Computed values

| crystal | symmetry | case | method | result | lab value |
|---|---|---|---|---|---|
| As$_2$Ga$_3$P | Cc | under biaxial strain of +1.5% in the (010) plane | r2SCAN | a 6.950 Å; b 11.78 Å; unit cell dimension c 6.949 Å; calculated density 4.829 g/cm3; nearest-neighbor distance averaged over all atoms 2.407 Å; shortest P nearest-neighbour distance 2.378 Å | - |
| tetragonal CsO2 | I4/mmm | +2% biaxial strain in the (001) plane | AM05 | calculated bandgap 0.00 eV | - |
| aluminum zirconium carbide Al$_4$ZrC$_4$ | P-3m1 | under +4.5% shear between [11-20] and [0001] | LDA | electronic density of states near the Fermi level (within about 0.4 eV) 0.118 states/eV per atom | - |
| intermetallic GdAu$_2$ | P6/mmm | under 3 GPa pressure | LDA+U | electronic density of states near the Fermi level (within about 0.2 eV) 0.665 states/eV per atom; near-E$_F$ spin polarization -1.96 %; largest on-site spin moment 6.981 Bohr magnetons | - |
| lithium calcium manganese arsenide Li$_3$CaMnAs$_3$ | R-3 | - | PET-OMat-S (machine-learned potential) | volume per atom 19.8 Å³ per atom | - |
| InAlP2 | R3m | -1.2% uniaxial strain along [11-20] | r²SCAN+rVV10 | calculated minimum direct band gap 1.888 eV | In0.5Al0.5P (zincblende random alloy, F-43m): smallest direct gap 2.6 eV (film, low-temperature optical absorption) |
| AlB$_2$GaN$_4$ | Pmm2 | - | rev-vdW-DF2 | volume per atom 10.2 Å³ per atom | - |
| cubic K3Bi | Fm-3m | - | PBE | shear modulus (VRH average) 5.92 GPa; Young's modulus E in the Hill approximation 15.19 GPa; elastic stiffness constant C$_{11}$ 14.21 GPa; elastic stiffness constant C$_{12}$ 10.40 GPa; elastic stiffness constant C$_{44}$ 12.04 GPa; ν (Hill average) 0.283 | - |